First-principles data

Zr3N4 (I-43d, #220) by PBE0@PBE -> calculated E_gap 3.4 eV [experimental value: Zr3N4 (cubic (c-Zr3N4), I-43d): band gap 1.6 eV]
Sr2TiRuO6 (P4/mmm, #123) by rVV10 -> calculated E_gap 0.0 eV
ScTaO4 (Cmmm), -3% biaxial strain in the (100) plane, other dimensions held by GW (G₀W₀@PBE) -> calculated E_gap 4.2 eV
Sr2RuBiO6 (Fm-3m) by AM05 (remark: not the ground state) -> calculated E_gap 0.0 eV
YTaO4 (P-4m2, #115) by GW (G₀W₀@PBE) -> calculated E_gap 3.6 eV [experimental value: YTaO4 (P2/c): optical gap 5.1 eV (at an unstated temperature, from absorption and luminescence, on a powder)]
SnSi5Ge6 (C2, #5), +1% uniaxial strain along [010] by PBE -> calculated E_gap 0.4 eV
Co2Ir2GeSi3 (Pm, #6) by PBEsol -> calculated E_gap 0.0 eV
OsFeNi6 (C2/m, #12), +3% biaxial strain in the (001) plane, other dimensions held by PBE -> calculated E_gap 0.0 eV
Bi2FeAlO6 (R3) by PBE0 -> calculated E_gap 3.9 eV
Cr2WMoN4 (P3m1, #156), P3m1 order with 4% unlike pairs by PBE -> calculated E_gap 0.0 eV
GeSi2O6 (C222, #21) by PBEsol -> calculated E_gap 4.4 eV
Al2ScN3 (P3m1, #156), +1.5% uniaxial strain along [1-100] by AM05 -> calculated E_gap 3.0 eV
Li2O (Fm-3m), +2% biaxial strain in the (111) plane, other dimensions held by GW (G₀W₀@PBE) -> calculated E_gap 7.2 eV [experimental value: unstrained Li2O (Fm-3m): band gap 8.0 eV (single crystal)]
Sc3InB (Pm-3m), on the lattice of Sc3InN by PW91 -> calculated E_gap 0.0 eV
Zn2SeTe (P-4m2) by PBE+D3 -> calculated E_gap 1.0 eV [experimental value: ZnSe0.5Te0.5 (alloy, F-43m): band gap 2.12 eV]
In5AlN6 (Cm) by rev-vdW-DF2 -> calculated E_gap 0.2 eV
YAlO3 (R-3c), -1.5% biaxial strain in the (0001) plane by HSE06@PBE -> calculated E_gap 7.0 eV
Ti2HgN2 (P4mm, #99), at 10 GPa by AM05 -> calculated E_gap 0.0 eV
LiAgTa2O6 (R3, #146) by LDA -> calculated E_gap 2.2 eV
WMoGe2Si2 (Cm, #8), -3% biaxial strain in the (010) plane by PBEsol -> calculated E_gap 0.0 eV
InGaP2 (P3m1, #156), +1.6% biaxial strain in the (0001) plane, other dimensions held by WC+SOC -> calculated E_gap 0.4 eV [experimental value: InGaP2 (phase not stated): band gap 1.83 eV (p-type layer in tandem cell)]
Tl2SnCl6 (Fm-3m, #225), -0.8% biaxial strain in the (110) plane by PBE -> calculated E_gap 2.4 eV
B1 BaS, at 0.5 GPa by rSCAN -> calculated E_gap 2.5 eV [experimental value: BaS (NaCl structure, Fm-3m) at ambient pressure: band gap 3.81 eV (2 K, indirect, X-Gamma)]
CsCl-type RhMg (Pm-3m, #221) by SCAN -> calculated E_gap 0.0 eV